DFT results

formula	space group	system	experimental value	functional	result
Al5C3N	P6_3mc	compare: mixture	Al5C3N (alloy, P63/mmc): band gap = 2.2 eV	RPBE	E_g (RPBE) 0.86 eV
MoRu7	P-6m2	point defect Li_i	-	r2SCAN	Li binding energy (one added atom) -4.09 eV; intercalation voltage for one added Li atom -4.09 V; relaxation volume Ω_rel of an interstitial lithium atom 9.7 Å³; change in total magnetization of the cell upon insertion of one Li atom 0.00 μ_B
Zr5Ge4	Pnma	(021) slab	-	r2SCAN	E_vac − E_F 3.9 eV
La2RhAl4Ge2	I4/mmm	nonmagnetic calculation	-	r2SCAN	ΔE_f -0.8 eV atom⁻¹
YFe2Al	R-3m	-	-	r2SCAN	ΔE_f -0.2 eV atom⁻¹
Na3Mg2In3	P-62m	-	-	r2SCAN+rVV10	mean atomic volume 25 Å3/atom
Au2Bi3	P6_3/mmc	-	-	HSE06 with spin-orbit coupling	E_g(HSE06) − E_g(HSE06+SOC) 0.00 eV
Al2WO6	Pbcn	-	-	HSE06	theoretical bandgap 4.0 eV
Zr24P8H	P2	-	-	r2SCAN+rVV10	magnetic moment per atom 0.0 Bohr magnetons per atom
Sr5Cr5O14	R-3m	-	-	r2SCAN	ΔE_f -2.7 eV atom⁻¹
orthorhombic zinc metasilicate pyroxene	-	-	ZnSiO3 (amorphous): density = 3.86 g/cm³ (glass)	r2SCAN	calculated density 4.24 g/cm3; ΔE vs. competing phases 29 meV/atom; energy of cohesion 5.39 eV atom⁻¹
Ir7Sn4B3	P6_3/m	-	-	r2SCAN	magnetic moment per atom 0.0 Bohr magnetons per atom